Calculated properties

Cr2ScTe4 [C2/m] | PBEsol | longitudinal sound velocity v_l (polycrystalline): 3.743 km s⁻¹ | transverse acoustic velocity v_T in polycrystalline form: 2.184 km s⁻¹ | Debye temperature from elastic constants: 246.8 K
Ni3CoB4 [Pm] | PBEsol | longitudinal sound velocity v_l (polycrystalline): 7.876 km s⁻¹ | transverse acoustic velocity v_T in polycrystalline form: 4.113 km s⁻¹ | Debye temperature from elastic constants: 691.2 K
Ga3Al3Cu2La2 [C2] | PBEsol | longitudinal sound velocity v_l (polycrystalline): 5.210 km s⁻¹ | transverse acoustic velocity v_T in polycrystalline form: 3.062 km s⁻¹ | Debye temperature from elastic constants: 380.2 K
Fe2Pt2Ni5 [C2/m] | PBEsol | longitudinal sound velocity v_l (polycrystalline): 5.284 km s⁻¹ | transverse acoustic velocity v_T in polycrystalline form: 2.670 km s⁻¹ | Debye temperature from elastic constants: 391.2 K
Mo8Cr2NbTa [C2/m] | PBEsol | longitudinal sound velocity v_l (polycrystalline): 6.243 km s⁻¹ | transverse acoustic velocity v_T in polycrystalline form: 3.286 km s⁻¹ | Debye temperature from elastic constants: 443.3 K
InAgPdRh [F-43m] | MACE-MPA-0 (machine-learned potential) | longitudinal sound velocity v_l (polycrystalline): 4.062 km s⁻¹ | transverse acoustic velocity v_T in polycrystalline form: 1.796 km s⁻¹ | Debye temperature from elastic constants: 235.6 K
Fe5Si [Cmmm] | r2SCAN (remark: doubtful: it relaxed to a cell whose proportions differ from the given one's by over 8%) | longitudinal sound velocity v_l (polycrystalline): 5.364 km s⁻¹ | transverse acoustic velocity v_T in polycrystalline form: 2.295 km s⁻¹ | Debye temperature from elastic constants: 341.7 K
HfZr5Si3 [Amm2] | PBEsol | longitudinal sound velocity v_l (polycrystalline): 5.850 km s⁻¹ | transverse acoustic velocity v_T in polycrystalline form: 3.312 km s⁻¹ | Debye temperature from elastic constants: 410.1 K
AuBa2As [Fm-3m] | HSE06 | longitudinal sound velocity v_l (polycrystalline): 3.064 km s⁻¹ | transverse acoustic velocity v_T in polycrystalline form: 1.776 km s⁻¹ | Debye temperature from elastic constants: 185.0 K
rock-salt LaN [Fm-3m] | MACE-MPA-0 (machine-learned potential) | longitudinal sound velocity v_l (polycrystalline): 5.499 km s⁻¹ | transverse acoustic velocity v_T in polycrystalline form: 3.007 km s⁻¹ | Debye temperature from elastic constants: 376.6 K [lab value: Debye temperature = 300 K (B1, calorimetric, computed per mole of metal atoms, not per mole of all atoms, low-temperature specific heat)]
GaIrRuV [F-43m] | MACE-MPA-0 (machine-learned potential) | longitudinal sound velocity v_l (polycrystalline): 5.268 km s⁻¹ | transverse acoustic velocity v_T in polycrystalline form: 2.502 km s⁻¹ | Debye temperature from elastic constants: 350.0 K
cubic NbKO3 | PBEsol | longitudinal sound velocity v_l (polycrystalline): 8.592 km s⁻¹ | transverse acoustic velocity v_T in polycrystalline form: 5.039 km s⁻¹ | Debye temperature from elastic constants: 714.7 K
LiTiFePt [F-43m] | PET-OMat-S (machine-learned potential) | longitudinal sound velocity v_l (polycrystalline): 4.018 km s⁻¹ | transverse acoustic velocity v_T in polycrystalline form: 2.066 km s⁻¹ | Debye temperature from elastic constants: 290.6 K
NiPdF2 [R-3m] | PBEsol | longitudinal sound velocity v_l (polycrystalline): 3.352 km s⁻¹ | transverse acoustic velocity v_T in polycrystalline form: 1.617 km s⁻¹ | Debye temperature from elastic constants: 233.7 K
YNaCs2Cl6 [Fm-3m] | SevenNet-0 (machine-learned potential) | longitudinal sound velocity v_l (polycrystalline): 3.138 km s⁻¹ | transverse acoustic velocity v_T in polycrystalline form: 1.679 km s⁻¹ | Debye temperature from elastic constants: 174.9 K
GaAlBe2Si2N6 [P1] | PBEsol | longitudinal sound velocity v_l (polycrystalline): 10.30 km s⁻¹ | transverse acoustic velocity v_T in polycrystalline form: 6.145 km s⁻¹ | Debye temperature from elastic constants: 967.6 K
MoV2Ti [Fm-3m] | PET-MAD-S 1.6 (machine-learned potential) | longitudinal sound velocity v_l (polycrystalline): 5.147 km s⁻¹ | transverse acoustic velocity v_T in polycrystalline form: 1.791 km s⁻¹ | Debye temperature from elastic constants: 247.3 K
Cu2CoRu [P4/mmm] | PBEsol | longitudinal sound velocity v_l (polycrystalline): 5.545 km s⁻¹ | transverse acoustic velocity v_T in polycrystalline form: 2.658 km s⁻¹ | Debye temperature from elastic constants: 390.8 K
Mn2Fe2Co3 [Imm2] | PBEsol (remark: doubtful) | longitudinal sound velocity v_l (polycrystalline): 6.654 km s⁻¹ | transverse acoustic velocity v_T in polycrystalline form: 3.929 km s⁻¹ | Debye temperature from elastic constants: 596.5 K
Fe5Pt4Pd [P2/m] | r2SCAN | longitudinal sound velocity v_l (polycrystalline): 4.782 km s⁻¹ | transverse acoustic velocity v_T in polycrystalline form: 2.439 km s⁻¹ | Debye temperature from elastic constants: 338.7 K
GaAl4P2As3 [Cm] | PET-OMAD-S+D3(BJ) (machine-learned potential) | longitudinal sound velocity v_l (polycrystalline): 5.972 km s⁻¹ | transverse acoustic velocity v_T in polycrystalline form: 3.267 km s⁻¹ | Debye temperature from elastic constants: 391.7 K
HgMg2ZnTe4 [Pmm2] | PBEsol | longitudinal sound velocity v_l (polycrystalline): 3.347 km s⁻¹ | transverse acoustic velocity v_T in polycrystalline form: 1.635 km s⁻¹ | Debye temperature from elastic constants: 172.0 K
NiPtCo4 [Pmm2] | PBEsol | longitudinal sound velocity v_l (polycrystalline): 5.705 km s⁻¹ | transverse acoustic velocity v_T in polycrystalline form: 3.038 km s⁻¹ | Debye temperature from elastic constants: 450.2 K
Ge8SnSi [Cm] | PET-MAD-S 1.6 (machine-learned potential) | longitudinal sound velocity v_l (polycrystalline): 4.630 km s⁻¹ | transverse acoustic velocity v_T in polycrystalline form: 2.671 km s⁻¹ | Debye temperature from elastic constants: 307.1 K
UN [Fm-3m] | MACE-MPA-0 (machine-learned potential) | longitudinal sound velocity v_l (polycrystalline): 4.539 km s⁻¹ | transverse acoustic velocity v_T in polycrystalline form: 2.220 km s⁻¹ | Debye temperature from elastic constants: 305.0 K [lab value: longitudinal speed of sound = 4.802 km/s (polycrystal, ultrasonic pulse-echo), transverse speed of sound = 2.75 km/s (polycrystal, ultrasonic pulse-echo), Debye temperature = 324 K (NaCl type, calorimetric, from specific heat at 1.3 to 4.6 K)]
GaAlB2P4 [Cm] | PBEsol | longitudinal sound velocity v_l (polycrystalline): 8.278 km s⁻¹ | transverse acoustic velocity v_T in polycrystalline form: 4.959 km s⁻¹ | Debye temperature from elastic constants: 655.7 K
GaAlIn3P5 [C222_1] | SevenNet-0 (machine-learned potential) | longitudinal sound velocity v_l (polycrystalline): 4.970 km s⁻¹ | transverse acoustic velocity v_T in polycrystalline form: 2.638 km s⁻¹ | Debye temperature from elastic constants: 304.4 K
ZnCo3 [R-3m] | PBEsol | longitudinal sound velocity v_l (polycrystalline): 5.753 km s⁻¹ | transverse acoustic velocity v_T in polycrystalline form: 2.946 km s⁻¹ | Debye temperature from elastic constants: 442.2 K
InAlGa3P3As2 [Cm] | PET-MAD-S 1.6 (machine-learned potential) | longitudinal sound velocity v_l (polycrystalline): 5.326 km s⁻¹ | transverse acoustic velocity v_T in polycrystalline form: 3.054 km s⁻¹ | Debye temperature from elastic constants: 358.8 K
Ir2Zr2SiGe [Pmn2_1] | PBEsol | longitudinal sound velocity v_l (polycrystalline): 5.572 km s⁻¹ | transverse acoustic velocity v_T in polycrystalline form: 3.080 km s⁻¹ | Debye temperature from elastic constants: 404.4 K
irarsite (IrAsS) [P2_13] | PBEsol | longitudinal sound velocity v_l (polycrystalline): 5.815 km s⁻¹ | transverse acoustic velocity v_T in polycrystalline form: 3.396 km s⁻¹ | Debye temperature from elastic constants: 444.6 K
Ga2Al2N3P [Pm] | SevenNet-l3i5 (machine-learned potential) | longitudinal sound velocity v_l (polycrystalline): 6.905 km s⁻¹ | transverse acoustic velocity v_T in polycrystalline form: 3.706 km s⁻¹ | Debye temperature from elastic constants: 523.2 K